Calculated properties

According to HSE06 hybrid DFT, HfZrMoTiO8 (space group P222) (+0.8% uniaxial strain along [010]) has a maximum spin magnetic moment on a single atom of 1.227 μ_B, an energy relative to the unstrained structure of 0.616 meV/atom and an applied uniaxial stress (σ > 0 for tension) of 2.363 GPa.

According to HSE06 hybrid DFT, RbNaLiNiO2 (space group No. 119) has a maximum spin magnetic moment on a single atom of 0.809 μ_B.

At the DFT (PBEsol) level, CsKUBr6 (space group No. 216) (ε_biax = +1% in the (111) plane) shows a maximum spin magnetic moment on a single atom of 2.083 μ_B, an energy relative to the unstrained structure of 0.409 meV/atom and a direction-averaged in-plane stress σ_ip (positive for tension) of 0.212 GPa.

According to LDA+U, Y2MnZrS6 (space group No. 146) (parallel spin alignment) has a maximum spin magnetic moment on a single atom of 4.267 μ_B.

At the HSE06 hybrid DFT level, Cr5Te6Se2 (space group No. 12) shows a maximum spin magnetic moment on a single atom of 3.300 μ_B.

At the DFT-LDA level, FeBr3 (space group No. 148) shows a maximum spin magnetic moment on a single atom of 3.761 μ_B. Experimentally, it has an ordered moment of 4.9 μB (single crystal, for Fe, 4.8 K, single-crystal neutron diffraction).

According to HSE12s, MgMoF6 (space group No. 163) (ε_biax = -1.6% in the (0001) plane) has a maximum spin magnetic moment on a single atom of 1.315 μ_B.

At the mTASK level, RbFeGaF6 (space group No. 149) (shear strain of +1.2% between the [0001] and [1-100] directions) shows a maximum spin magnetic moment on a single atom of 3.822 μ_B.

According to TASK, GdSCl (space group No. 129) has a maximum spin magnetic moment on a single atom of 6.775 μ_B.

At the rSCAN level, TlCdCrBr6 (space group No. 149) shows a maximum spin magnetic moment on a single atom of 2.816 μ_B.

According to r2SCAN+rVV10, C8H5NiS5 (space group No. 4) (at 1.5 gigapascals) has a maximum spin magnetic moment on a single atom of 0.452 μ_B.

According to r2SCAN meta-GGA, Fe2P2O7 (space group No. 12) (uniaxial [010] strain of +1%, laterally clamped) has a maximum spin magnetic moment on a single atom of 3.695 μ_B.

At the optB88-vdW+U+SOC level, Ba2UCu2S5 (space group C2/m) shows a maximum spin magnetic moment on a single atom of 1.709 μ_B and a magnitude of the largest atomic orbital magnetic moment of 1.888 μ_B.

At the r2SCAN meta-GGA level, BaCoSe2O8 (space group No. 148) (uud state) shows a maximum spin magnetic moment on a single atom of 2.598 μ_B and an energy relative to the state initialized with parallel spins of 0.948 meV per Co atom.

According to SCAN+rVV10, MgV2S4 (space group Fd-3m) (spins up-up-down-down) has a maximum spin magnetic moment on a single atom of 1.772 μ_B and a total energy difference ΔE relative to the FM-initialised state of -26.24 meV per V atom.

At the HSE12 level, LaRu2FeO6 (space group No. 146) (remark: doubtful) shows a maximum spin magnetic moment on a single atom of 4.176 μ_B.

At the PBEsol+SOC level, EuPt4Ag (space group No. 216) (remark: not the ground state) shows a maximum spin magnetic moment on a single atom of 6.303 μ_B and a magnitude of the largest atomic orbital magnetic moment of 0.731 μ_B.

According to DFT (PBEsol), FeMn6Pd (space group Pmm2) (remark: doubtful) has a maximum spin magnetic moment on a single atom of 0.978 μ_B.

According to r2SCAN meta-GGA, In2TiFCl4 (space group No. 123) has a maximum spin magnetic moment on a single atom of 0.866 μ_B.

According to DFT (PBEsol), Hf2ZrVO8 (space group No. 25) (remark: doubtful) has a maximum spin magnetic moment on a single atom of 0.945 μ_B.

According to HSE06 hybrid DFT, KMnF3 (space group I4/mcm) (+1.5% uniaxial strain along [001]) (remark: not the ground state) has a maximum spin magnetic moment on a single atom of 4.652 μ_B. Experiment gives KMnF3 (Pnma) an ordered moment of 4.8 μB (for Mn, give or take 0.2, at 10 K, by neutron diffraction, on a powder).

At the PBEsol+SOC level, NaAc2FeO6 (space group Fm-3m) (remark: not the ground state) shows a maximum spin magnetic moment on a single atom of 2.316 μ_B and a magnitude of the largest atomic orbital magnetic moment of 0.008 μ_B.

According to DFT (PBEsol), CoTiCl6 (space group R-3) has a maximum spin magnetic moment on a single atom of 2.368 μ_B.

At the DFT (PBEsol) level, LiLa2RuO6 (space group No. 12) ((001) biaxial strain, ε_∥ = -3.6%, ε_⊥ = 0) shows a maximum spin magnetic moment on a single atom of 1.382 μ_B, an energy relative to the unstrained structure of 31.50 meV/atom and a direction-averaged in-plane stress σ_ip (positive for tension) of -12.83 GPa. As measured, unstrained LiLa2RuO6 (P21/c) has an ordered moment of 2.2 μB (for Ru, give or take 0.2, by neutron diffraction).